DFT results

| Compound | Symmetry | System | Theory | Remark | Result | experiment |
|---|---|---|---|---|---|---|
| MgZn2-type ZrTc2 | - | (11-23)-oriented surface | r2SCAN meta-GGA | - | surface energy 2.7 J/m2 | - |
| LaTi2N2 | Immm | - | r2SCAN meta-GGA | - | density 5.71 g/cm³; energy above competing phases 53 meV/atom; cohesive energy 6.09 eV/atom; states at Fermi level 0.45 per eV per atom | - |
| Zr2Ni3 | Cmcm | (100)-oriented surface, spin polarization neglected | r2SCAN meta-GGA | - | surface energy 2.2 J/m2 | - |
| Bi7FeAl8(BO3)16 | C2 | - | HSE06 hybrid DFT | - | calculated band gap 3.4 eV | - |
| SiF4 | I-43m | - | HSE06+D3 | - | volume 16 Å³/atom | volume 15.83 Å³/atom (diffraction) |
| BiCuP2S6 | R-3 | - | r2SCAN meta-GGA | - | electronic permittivity by r2SCAN 7.17 | - |
| TiO2 | Fd-3m | - | r2SCAN meta-GGA | - | formation energy -3.2 eV/atom | TiO2 (phase not stated): formation enthalpy -939.7 kJ/mol (298.15 K) |
| Ba8HfTi7O24 | I4mm | - | HSE06 hybrid DFT | - | calculated band gap 3.3 eV | - |
| Sc4SbTe3 | I4/mmm | - | r2SCAN+rVV10 | - | surface energy of the lowest termination of the easiest face 0.48 J/m²; work function of the lowest termination of the easiest face 3.66 eV | - |
| Pd7Au5 | C2/m | He_i center | r2SCAN meta-GGA | - | binding energy of one added He atom -3.03 eV; volume that one added He atom takes up 9.6 Å³; change of the cell's net moment with one He atom added 0.00 μB | - |
| Sc2NiSi | Amm2 | - | r2SCAN+rVV10 | - | calculated band gap 0.0 eV | - |
| NaGdCoWO6 | P21 | - | r2SCAN meta-GGA | - | bulk modulus 144 GPa | - |
| NbGaGe | Fdd2 | (110)-oriented surface | RPBE | on (110), next to Ga, Ge and Nb | energy of N2's fragments side by side in RPBE -0.84 eV | - |
| SrPbO3 | P-1 | (001)-oriented surface | r2SCAN meta-GGA | - | surface energy 0.7 J/m2 | - |
| PbTi2O6 | Pbcn | - | HSE06 hybrid DFT | - | calculated least direct gap 3.52 eV; calculated band gap with spin-orbit coupling 3.45 eV; density 6.62 g/cm³; energy above competing phases 35 meV/atom | - |
| Cs3(CO3)Cl | Pnma | - | r2SCAN+rVV10 | - | formation energy -2.0 eV/atom | - |
| Zr2Ge | I4/mcm | - | r2SCAN meta-GGA | - | density 7.05 g/cm³; energy above competing phases -25 meV/atom; cohesive energy 5.89 eV/atom; states at Fermi level 0.45 per eV per atom | - |
| Cs2AgTaSe4 | Fddd | - | r2SCAN meta-GGA | - | shear modulus 7 GPa; Young's modulus 18 GPa | - |
| Mg2HgCdSe4 | I-4 | - | r2SCAN+rVV10 | - | shear modulus 15 GPa; Young's modulus 42 GPa | - |
| CrSi2-type HfSn2 | - | - | r2SCAN meta-GGA | - | volume 22 Å³/atom | - |
| tetragonal YC2 | - | (110)-oriented surface | RPBE | - | adsorption energy of O by RPBE -0.112 eV | - |
| ReGe2 | C2/m | - | the RPA on formation and cohesion (on r2SCAN's orbitals) | - | formation energy by the RPA 0.00 eV per atom; cohesive energy by the RPA 5.20 eV per atom | ReGe2 (phase not stated): formation enthalpy -8.37 kJ/mol, or -0.0289 eV/atom (vapor-tension measurements) |
| CaAgP | P-62m | - | r2SCAN meta-GGA | - | shear modulus 45 GPa; Young's modulus 112 GPa | - |
| Cu2O | Pn-3m | - | HSE06 hybrid DFT | - | calculated least direct gap 1.96 eV; density 6.05 g/cm³; energy above competing phases -13 meV/atom | band gap 2.17 eV (cuprite), density 6.14 g/cm³ (cuprite, 298 K, specific gravity) |
| Na2Nd2PtO6 | C2 | (111) surface | r2SCAN meta-GGA | may be polar | surface energy 1.4 J/m2 | - |
| La2MoO5 | P4/m | - | r2SCAN+U | - | volume 15 Å³/atom | - |
| Zn2TeSe | R3m | - | r2SCAN+rVV10 | - | bulk modulus 59 GPa | - |
| CsNaCdS2 | I-4m2 | (105)-oriented surface | r2SCAN meta-GGA | - | surface energy 0.3 J/m2 | - |
| TcZn15Sn16As24N8 | P1 | - | r2SCAN meta-GGA | the magnetic order is undecided | largest atomic moment 0.12 μB; magnetisation 0.00 T; size of the spin polarisation at Fermi level 26 % | - |
| In3PTe2Se | Pmn21 | - | r2SCAN+rVV10 | - | magnetic moment 0.0 μB/atom | - |
| La7In3 | Immm | - | r2SCAN+rVV10 | - | density 6.84 g/cm³; energy above competing phases 8 meV/atom; cohesive energy 4.20 eV/atom; states at Fermi level 0.96 per eV per atom | - |
| Ti2AsTe2 | R-3m | compare: mixture | DFT (PBEsol) | - | band gap in PBEsol 0.00 eV | - |